Simulation summary

We ran DFT (PBE) on monoclinic ordered Sc0.6Ga0.4N in C2/m, #12 and found that its ΔH_f is -1.08 eV per atom.

When monoclinic O2 Si1 in C2, #5 is calculated with DFT (PBE), the calculated band gap is 6.07 eV. Experiment gives O2 Si1 (hexagonal, P3121) a band gap of 8.9 eV (direct).

We ran LAK on wurtzite InN and found that its volume is 16.2 Å3/atom. Experiment gives InN (P63mc) a volume of 15.39 Å³/atom (diffraction).

When rhombohedral ordered Ta0.5Nb0.5C in R-3m, #166 (at 1.5 GPa) is calculated with AM05, the volume is 11.0 Å3/atom.

We ran PET-OMAD-S+D3(BJ) (machine-learned potential) on CuAlCl4 in P2/m and found that its ΔH_f is -1.17 eV per atom.

We ran DFT (PBE) on orthorhombic Au3 Bi2 Ga3 in Pmm2, #25 (fixed Au3Ga3Sb2 cell) and found that its average nearest-neighbor distance ⟨d_NN⟩ is 2.633 Å and its average first-shell bond length around the Bi site is 3.022 Å.

When PbCdTe2 in R-3m is calculated with PET-OMAD-S (machine-learned potential), the G_H is 20.68 GPa, the Young's modulus (Voigt–Reuss–Hill average) is 53.74 GPa, the elastic stiffness constant C11 is 70.56 GPa, the elastic stiffness constant C12 is 32.34 GPa, the elastic stiffness constant C13 is 31.67 GPa and the elastic stiffness constant C33 is 68.85 GPa.

We ran DFT (PBEsol) on orthorhombic Nb1 Se4 V1 in Cmmm, #65 and found that its lattice parameter along the a axis is 8.670 Å, its lattice parameter b is 8.734 Å, its c-axis lattice parameter is 3.356 Å, its density is 6.009 g/cm^3, its average nearest-neighbor distance ⟨d_NN⟩ is 2.457 Å and its minimum distance from V to its nearest neighbors is 2.417 Å.

When rhombohedral Na1 O3 Ta1 in R3c, #161 is calculated with BLYP, the calculated band gap is 2.85 eV. Experiment gives Na1 O3 Ta1 (perovskite, Pnma) a band gap of 4.0 eV (powder, solid-state synthesis at 850 °C).

We ran MACE-MPA-0 (machine-learned potential) on orthorhombic As1 Nb1 Te4 in Cmmm, #65 (at 0.5 GPa) and found that its volume is 30.3 Å3/atom.

We ran PET-MAD-S 1.6 (machine-learned potential) on tetragonal F1 Lu3 Si2 in P-4m2, #115 (remark: doubtful: it relaxed to a cell whose proportions differ from the given one's by over 8%) and found that its volume is 21.5 Å3/atom.

We ran PBE+D3(BJ) on monoclinic Hf1 Se4 Sn1 in P2/m, #10 and found that its ΔH_f is -0.80 eV per atom.

When trigonal ordered GaTe0.5Se0.25S0.25 in P3m1, #156 is calculated with DFT-LDA, the CBM effective mass is 0.15 m_e.

We ran DFT (PBEsol) on trigonal Ga1 N3 Sc2 in P3m1, #156 and found that its density is 4.229 g/cm^3, its average nearest-neighbor distance ⟨d_NN⟩ is 2.022 Å, its lattice parameter along the a axis is 3.408 Å, its c-axis lattice parameter is 15.74 Å and its mean Sc-site bond distance (CN = 4) is 2.068 Å.

When cubic N1 W1 in Fm-3m, #225 is calculated with r²SCAN+SOC, the volume is 10.2 Å3/atom. Experiment gives N1 W1 (P-6m2) a volume of 10.23 Å³/atom (diffraction).

When beta-H2NiO2 is calculated with LDA+U, the volume is 7.1 Å3/atom. In experiments on it, the volume is 7.80 Å³/atom (293 K, diffraction).